BaO6Sb2 [P-31m] by HSE06 hybrid DFT → theoretical Eg^dir 4.94 eV, theoretical band gap including spin-orbit coupling 4.83 eV
Ag2Se4SiZn [I-4] by HSE06 hybrid DFT → theoretical Eg^dir 1.98 eV, theoretical band gap including spin-orbit coupling 1.92 eV
ZnIn2SiN4 [I-42m] by HSE06 hybrid DFT → theoretical Eg^dir 2.29 eV, theoretical band gap including spin-orbit coupling 2.11 eV
C4H6O2S2 [P-1] by HSE06 hybrid DFT → theoretical Eg^dir 3.78 eV
ordered CdTe0.25Se0.75 [Pmm2] by HSE06 hybrid DFT → theoretical Eg^dir 1.28 eV, theoretical band gap including spin-orbit coupling 1.14 eV
BaSSe2 [P2_1] by HSE06 hybrid DFT → theoretical Eg^dir 2.08 eV
BaGe4Rh2S6 [Pbca] by HSE06 hybrid DFT → theoretical Eg^dir 2.09 eV
As2STe2 [R-3m] by HSE06 hybrid DFT → theoretical Eg^dir 1.07 eV
Al2Mg3Se6 [R3] by HSE06 hybrid DFT → theoretical Eg^dir 3.15 eV
BeCuGaSe3 [Cm] by HSE06 hybrid DFT → theoretical Eg^dir 1.85 eV, theoretical band gap including spin-orbit coupling 1.83 eV
CuGaSe4Sn [I-4] by HSE06 hybrid DFT → theoretical Eg^dir 1.41 eV
CsS4Te2 [P1] by HSE06 hybrid DFT → theoretical Eg^dir 2.43 eV, theoretical band gap including spin-orbit coupling 2.25 eV
Be2Ge2As3P [C2] by HSE06 hybrid DFT → theoretical Eg^dir 1.71 eV
Ba2H3I [P-3m1] by HSE06 hybrid DFT → theoretical Eg^dir 3.56 eV
BFeMg2O5 [Pbam] by HSE06 hybrid DFT → theoretical Eg^dir 3.41 eV, mass density 3.79 g/cm^3, formation energy ΔEcp relative to the most competing phases 4 meV per atom; vs measured: density 3.6 g/cm³ (ludwigite)
ordered ZnSe0.8S0.2 [I-4] by HSE06 hybrid DFT → theoretical Eg^dir 2.50 eV, theoretical band gap including spin-orbit coupling 2.37 eV, mass density 4.99 g/cm^3, formation energy ΔEcp relative to the most competing phases 5 meV per atom; vs measured: ZnSe0.8S0.2 (P63mc): band gap 2.84 eV (nanostructure, UV-vis absorption edge)
AgCd2GaS4 [Pmn2_1] by HSE06 hybrid DFT → theoretical Eg^dir 2.25 eV; vs measured: band gap 2.28 eV (single crystal, 297 K, optical absorption edge)
TiCoBi [F-43m] by HSE06 hybrid DFT → theoretical Eg^dir 2.17 eV
BeKLiO2 [C2/c] by HSE06 hybrid DFT → theoretical Eg^dir 7.10 eV
O6PbTi2 [C2/m] by HSE06 hybrid DFT → theoretical Eg^dir 2.70 eV, mass density 6.18 g/cm^3, formation energy ΔEcp relative to the most competing phases 33 meV per atom
ordered CdTe0.8Se0.2 [P3m1] by HSE06 hybrid DFT → theoretical Eg^dir 1.17 eV; vs measured: CdTe0.8Se0.2 (alloy, F-43m): band gap 1.43 eV (photoluminescence)
K2NiF4-type Ba2O4Zr by r2SCAN meta-GGA → theoretical Eg^dir 3.76 eV
Al3Na7O8 [P-1] by HSE06 hybrid DFT → theoretical Eg^dir 4.60 eV
beta-BaHfO8P2 by HSE06 hybrid DFT → theoretical Eg^dir 6.38 eV